DFT results

DFT (PBEsol) predicts that Al5GaWO12 (P1) (remark: doubtful) has a hole mass (harmonic mean over directions) of 2.657 m_e. RPBE gives NbO8TaTl6 (Amm2, orthorhombic) a mean electron mass of 0.63 electron masses. DFT-LDA predicts that NiPdPt2Si4 (Pm, monoclinic) (-0.5% biaxial strain parallel to (010)) has a density of states within about 0.2 eV of the Fermi level of 0.258 states/eV per atom, an energy relative to the unstrained cell of 0.508 meV/atom and a mean in-plane stress, positive in tension of -1.288 GPa. DFT (PBEsol) predicts that CoCrTe4 (P21/c) (remark: doubtful) has a density of 8.163 g/cm³, a mean distance to the nearest neighbour of 2.583 Å, a lattice constant a of 6.322 Å, a lattice constant b of 6.314 Å, a lattice constant c of 6.333 Å and a β of the conventional cell of 90.77 °. rev-vdW-DF2 predicts that SnGe2Sb2S6 (R3m) has a volume of 23.3 Å³ per atom. DFT-LDA predicts that GeO4Zr (R-3m, rhombohedral) (strained +1.2% in shear between [1-100] and [0001]) has an energy relative to the unstrained cell of 0.164 meV/atom and a shear stress of 0.171 GPa. PW91 gives Ge2TiZr (Pmn21, orthorhombic) (keeping the ZrTiSi2 lattice) a density of states within about 0.2 eV of the Fermi level of 0.270 states/eV per atom. r2SCAN meta-GGA gives ZrO2 (P42/nmc) a density of 6.032 g/cm³, a mean distance to the nearest neighbour of 2.077 Å, a lattice constant a of 3.603 Å, a lattice constant c of 5.226 Å and a shortest distance from Zr to another atom of 2.077 Å. Measurements on it find a density of 6.1 g/cm³ (tetragonal) and a = 3.596, c = 5.177 Å (diffraction).